Computed values

When rock-salt CaO [Fm-3m] (at 12 GPa) is calculated with SCAN+rVV10, the computed smallest direct gap is 4.441 eV. Experimentally, CaO (Fm-3m) at ambient pressure has a smallest direct gap of 7.08 eV (assigned to Γ though others put the least direct gap at X, at an unstated temperature).
We ran RS-DDH on GeClBr [C2/m] (at 2 GPa) and found that its computed smallest direct gap is 3.490 eV.
We ran HSE06+D3(BJ) on Hf2SnS2Se4 [P3m1] (+1.5% biaxial strain in the (0001) plane) and found that its computed smallest direct gap is 2.093 eV, its energy relative to the unstrained cell is 4.915 meV/atom and its mean in-plane stress, positive in tension is 2.308 GPa.
When strontium peroxide (SrO2) [Immm] (at 7.5 GPa) is calculated with DD-r2SCANH, the computed smallest direct gap is 6.209 eV.
When YNbO4 [P2/c] (on the lattice of InNbO4) is calculated with HSEsol+SOC, the computed smallest direct gap is 5.157 eV. Measurements on unstrained YNbO4 (C2/c) find a band gap of 4.1 eV (powder, absorption edge and luminescence excitation).
We ran r2SCAN+D3(BJ)-ATM on In4AsPSb2 [I-4] and found that its computed smallest direct gap is 0.276 eV.
When HfPtSi [F-43m] (at 10 GPa) is calculated with LDA, the computed smallest direct gap is 2.099 eV.
When 4H-silicon carbide is calculated with DD-RSH-CAM, the computed smallest direct gap is 4.621 eV. As measured, SiC (3C, F-43m) has a smallest direct gap of 5.8 eV (X5v-X1c critical point transition, assigned with band calculation, reflectivity).
We ran HSE06 on InGe2NbO8 [I-4m2] and found that its computed smallest direct gap is 4.685 eV.
When K3RbAg2Sb2 [Pm] is calculated with HSE06, the computed smallest direct gap is 1.896 eV.
We ran r2SCAN on CaBeSbH [P3m1] and found that its computed smallest direct gap is 2.049 eV.
When PbCdSnS3 [P3m1] is calculated with HSE03, the computed smallest direct gap is 0.731 eV.